DFT results

We ran DFT-HSE06 on HfZr2Pd (P4/mmm) and found that its cell volume per atom is 20.6 Å³ per atom.
When Cs2LiAlCl6 (Fm-3m) (external pressure of 0.5 GPa) is calculated with r2SCAN+D4, the cell volume per atom is 24.9 Å³ per atom.
When HfPd2O6 (P-31m) is calculated with DFT-PBEsol, the cell volume per atom is 11.1 Å³ per atom.
When YGaAlAs3 (C222_1) is calculated with DFT-PBEsol, the cell volume per atom is 25.9 Å³ per atom.
When V6CuAu (Pm-3) is calculated with DFT (LDA) (remark: doubtful), the cell volume per atom is 12.9 Å³ per atom.
We ran optB88-vdW on Li2HfCl6 (R-3) (-2% uniaxial strain along [11-20]) and found that its cell volume per atom is 21.8 Å³ per atom.
When TiTaCN (R-3m) is calculated with PET-OMAD-S (machine-learned potential), the cell volume per atom is 10.2 Å³ per atom.
When In6As5Sb (Pmm2) is calculated with DFT-r2SCAN, the cell volume per atom is 29.6 Å³ per atom.
When SnMgTe2 (P3m1) is calculated with rVV10, the cell volume per atom is 35.7 Å³ per atom.
We ran PET-OMAD-S (machine-learned potential) on CaCd2Zn2Te5 (R3m) and found that its cell volume per atom is 33.1 Å³ per atom.
When stannite Cu2ZnSiTe4 (external pressure of 1.5 GPa) is calculated with DFT (LDA), the cell volume per atom is 24.5 Å³ per atom.
We ran DFT-HSE06 on TaRu5Si4 (P4/mmm) (+1.5% (110) biaxial strain) and found that its cell volume per atom is 13.0 Å³ per atom.
When GeSe (germanium selenide) (Pmmn) is calculated with r2SCAN+rVV10, the cell volume per atom is 22.7 Å³ per atom. In experiments on GeSe (Pnma), the volume is 22.57 Å³/atom (diffraction).
We ran DFT-HSE06 on SrCuPb (P6_3/mmc) (remark: doubtful: it relaxed to a cell whose proportions differ from the given one's by over 8%) and found that its cell volume per atom is 28.4 Å³ per atom.
When ordered In0.5Al0.5N (R-3m) (+1.2% (0001) biaxial strain) is calculated with DFT-r2SCAN, the cell volume per atom is 10.6 Å³ per atom.
When InAl3 (Cmmm) is calculated with DFT-HSE06, the cell volume per atom is 19.0 Å³ per atom.
We ran DFT-PBEsol on Ru2PtCuAl2 (C2) and found that its cell volume per atom is 13.5 Å³ per atom.
When SiCl3 (R-3) (external pressure of 6 GPa) is calculated with HSE06+D3, the cell volume per atom is 22.3 Å³ per atom.
We ran DFT-HSE06 on BaCdO2 (P3_121) and found that its cell volume per atom is 19.6 Å³ per atom. When BaCdO2 (Pnma) is measured, the volume is 16.86 Å³/atom (diffraction).
We ran DFT-r2SCAN on Cr3Si-type Mo3Sn (-2% (001) biaxial strain) and found that its cell volume per atom is 16.1 Å³ per atom.
We ran MACE-MPA-0 (machine-learned potential) on Hf4ZnO2S (P-6m2) and found that its cell volume per atom is 15.1 Å³ per atom.
We ran DFT-PBEsol on ordered BeSn0.5Ge0.5P2 (I-4) and found that its cell volume per atom is 18.4 Å³ per atom.
When CuRh2Al (Fm-3m) is calculated with LAK, the cell volume per atom is 13.5 Å³ per atom.
We ran DFT-r2SCAN on Ba3Pb2SnS6 (C2) and found that its cell volume per atom is 30.2 Å³ per atom.